Simulation summary

PBE+D3(BJ) predicts that β-InSe (at 1 GPa) (remark: without LO-TO splitting) has a top optical phonon of 230 cm-1. Experiment gives InSe (P63/mmc) at ambient pressure a highest zone-centre phonon of 227 cm⁻¹ (micro-Raman at room temperature).